| Formula | Space group | Case | Theory | Result | lab value |
|---|---|---|---|---|---|
| C1 N1 Ta1 W1 | R3m | under uniaxial strain of +3% in the [0001] direction | DFT (PBEsol) | cell parameter a 3.093 angstrom; unit-cell edge length c 15.67 angstrom; D$_{calc}$ 15.00 g/cm^3; mean distance to the closest neighbouring atom 2.135 angstrom; shortest bond length from C to its first coordination sphere 2.075 angstrom; longest C–neighbour distance in the first coordination sphere 2.178 angstrom | - |
| Re1 Se4 Ti1 | P$\bar{6}$m2 | - | rev-vdW-DF2 | cell parameter a 3.429 angstrom; unit-cell edge length c 12.41 angstrom; D$_{calc}$ 7.227 g/cm^3; mean distance to the closest neighbouring atom 2.546 angstrom | - |
| Cl1 O4 Rb1 | F$\bar{4}$3m | - | DFT (PBE) | cell parameter a 7.830 angstrom; D$_{calc}$ 2.559 g/cm^3; mean distance to the closest neighbouring atom 1.775 angstrom; shortest bond length from Cl to its first coordination sphere 1.471 angstrom; longest Cl–neighbour distance in the first coordination sphere 1.471 angstrom | a = 7.7 Å (cubic KClO4 type, form stable above 279 C); Cl1 O4 Rb1 (Pnma): density = 3.04 g/cm³ (298 K) |
| Cd1 S2 Zn1 | P3m1 | - | DFT (PBEsol) | cell parameter a 3.940 angstrom; unit-cell edge length c 6.534 angstrom; D$_{calc}$ 4.573 g/cm^3; mean distance to the closest neighbouring atom 2.374 angstrom | - |
| Pb2TeS | Fmmm | at 4 GPa | DFT (PBEsol) | cell parameter a 7.478 angstrom; b lattice parameter 10.78 angstrom; unit-cell edge length c 10.09 angstrom; D$_{calc}$ 9.380 g/cm^3; mean distance to the closest neighbouring atom 3.006 angstrom; mean radius of the first coordination shell around the lead site 3.074 angstrom | - |
| Au1 Mn2 Ni1 Sb2 | R3m | at a pressure of 2 GPa | DFT (PBEsol) | cell parameter a 4.254 angstrom; unit-cell edge length c 21.22 angstrom; D$_{calc}$ 9.125 g/cm^3; mean distance to the closest neighbouring atom 2.534 angstrom; shortest bond length from Mn to its first coordination sphere 2.459 angstrom; longest Mn–neighbour distance in the first coordination sphere 2.969 angstrom | - |
| Ba2 Mn1 O6 S1 | Fm$\bar{3}$m | - | PBE+U | cell parameter a 7.954 angstrom | - |
| Ti2CoCu | P4/mmm | - | DFT (PBEsol) | cell parameter a 4.245 angstrom; unit-cell edge length c 2.936 angstrom; D$_{calc}$ 6.848 g/cm^3; mean distance to the closest neighbouring atom 2.581 angstrom | - |
| Ge2 S1 Se3 | C2 | (001) biaxial strain, ε = +1.2% | r2SCAN meta-GGA | cell parameter a 8.419 angstrom; b lattice parameter 9.522 angstrom; unit-cell edge length c 8.225 angstrom; D$_{calc}$ 4.174 g/cm^3; mean distance to the closest neighbouring atom 2.317 angstrom; shortest bond length from Se to its first coordination sphere 2.367 angstrom | - |
| Mo1 Se5 Te3 W3 | P3m1 | (0001) biaxial strain, ε = -1.5% | rev-vdW-DF2 | cell parameter a 3.342 angstrom; unit-cell edge length c 27.17 angstrom; D$_{calc}$ 9.004 g/cm^3; mean distance to the closest neighbouring atom 2.605 angstrom; shortest bond length from Te to its first coordination sphere 2.716 angstrom; longest Te–neighbour distance in the first coordination sphere 2.725 angstrom | - |
| Co1 F4 Mg1 | Cmmm | - | DFT (PBEsol) | cell parameter a 6.567 angstrom; b lattice parameter 6.594 angstrom; unit-cell edge length c 3.126 angstrom; D$_{calc}$ 3.907 g/cm^3; mean distance to the closest neighbouring atom 1.998 angstrom | - |
| CdCuZnTe3 | Imm2 | - | DFT (PBEsol) | cell parameter a 4.276 angstrom; b lattice parameter 4.308 angstrom; unit-cell edge length c 18.58 angstrom; D$_{calc}$ 6.056 g/cm^3; mean distance to the closest neighbouring atom 2.607 angstrom; shortest bond length from Cd to its first coordination sphere 2.784 angstrom | - |
| Cu1 La1 O1 Te1 | P4/nmm | - | DFT (PBE) | cell parameter a 4.189 angstrom; unit-cell edge length c 9.427 angstrom; D$_{calc}$ 6.946 g/cm^3; mean distance to the closest neighbouring atom 2.537 angstrom | a = 4.181, c = 9.344 Å |
| Mg7 V1 | I4/mmm | (110) biaxial strain, ε = +2.4% | DFT (PBE) | cell parameter a 6.259 angstrom; unit-cell edge length c 8.923 angstrom; D$_{calc}$ 2.103 g/cm^3; mean distance to the closest neighbouring atom 3.099 angstrom; shortest bond length from Mg to its first coordination sphere 3.099 angstrom; longest Mg–neighbour distance in the first coordination sphere 3.185 angstrom | - |
| GeWO5 | I4mm | at 1.5 GPa | DFT (PBEsol) | cell parameter a 5.043 angstrom; unit-cell edge length c 8.747 angstrom; D$_{calc}$ 5.022 g/cm^3; mean distance to the closest neighbouring atom 1.799 angstrom; shortest bond length from Ge to its first coordination sphere 1.803 angstrom; longest Ge–neighbour distance in the first coordination sphere 1.806 angstrom | - |
| Ba1 O6 Pb1 Sn2 | I$\bar{4}$2m | - | DFT (PBE) | cell parameter a 5.846 angstrom; unit-cell edge length c 8.410 angstrom; D$_{calc}$ 7.835 g/cm^3; mean distance to the closest neighbouring atom 2.223 angstrom; shortest bond length from O to its first coordination sphere 2.094 angstrom; longest O–neighbour distance in the first coordination sphere 2.102 angstrom | - |
| normal spinel Fe$_{2}$TiO$_{4}$ | - | - | DFT (PBEsol) | cell parameter a 8.402 angstrom; D$_{calc}$ 5.008 g/cm^3; mean distance to the closest neighbouring atom 1.911 angstrom | a = 8.47 Å (ulvöspinel), density = 4.91 g/cm³ (ulvospinel) |
| Nb1 Si6 V1 W1 | P2 | under uniaxial strain of -1.6% in the [001] direction | DFT (PBE) | cell parameter a 4.663 angstrom; b lattice parameter 6.509 angstrom; unit-cell edge length c 4.614 angstrom; D$_{calc}$ 6.735 g/cm^3; mean distance to the closest neighbouring atom 2.519 angstrom; shortest bond length from Nb to its first coordination sphere 2.584 angstrom | - |
| B2NP | P-6m2 | - | rev-vdW-DF2 | cell parameter a 2.923 angstrom; unit-cell edge length c 6.675 angstrom; D$_{calc}$ 2.239 g/cm^3; mean distance to the closest neighbouring atom 1.688 angstrom | - |
| As1 P1 Te4 Zr5 | R3m | - | PBE+D3(BJ) | cell parameter a 3.794 angstrom; unit-cell edge length c 60.91 angstrom; D$_{calc}$ 7.038 g/cm^3; mean distance to the closest neighbouring atom 2.744 angstrom; shortest bond length from Zr to its first coordination sphere 2.575 angstrom; longest Zr–neighbour distance in the first coordination sphere 2.959 angstrom | - |
| C4 Si3 Sn1 | P3m1 | (0001) biaxial strain, ε = +3% | DFT (PBEsol) | cell parameter a 3.291 angstrom; unit-cell edge length c 10.47 angstrom; D$_{calc}$ 4.245 g/cm^3; mean distance to the closest neighbouring atom 1.921 angstrom; shortest bond length from Si to its first coordination sphere 1.861 angstrom; longest Si–neighbour distance in the first coordination sphere 1.991 angstrom | - |
| Nb2 O10 Sb1 V1 | Pm | - | r2SCAN meta-GGA | cell parameter a 3.820 angstrom; b lattice parameter 3.756 angstrom; unit-cell edge length c 12.84 angstrom; D$_{calc}$ 4.679 g/cm^3; mean distance to the closest neighbouring atom 1.861 angstrom; β angle of the conventional unit cell 92.86 deg | - |
| AgInBi2 | Immm | -1% biaxial strain in the (001) plane | DFT (PBE) | cell parameter a 3.505 angstrom; b lattice parameter 4.631 angstrom; unit-cell edge length c 14.07 angstrom; D$_{calc}$ 9.317 g/cm^3; mean distance to the closest neighbouring atom 3.004 angstrom; shortest bond length from Bi to its first coordination sphere 3.105 angstrom | - |
| K2PbSnBr6 | P4/mmm | - | DFT (PBE) | cell parameter a 5.924 angstrom; unit-cell edge length c 11.84 angstrom; D$_{calc}$ 3.530 g/cm^3; mean distance to the closest neighbouring atom 3.181 angstrom; shortest bond length from Sn to its first coordination sphere 2.918 angstrom; longest Sn–neighbour distance in the first coordination sphere 2.962 angstrom | - |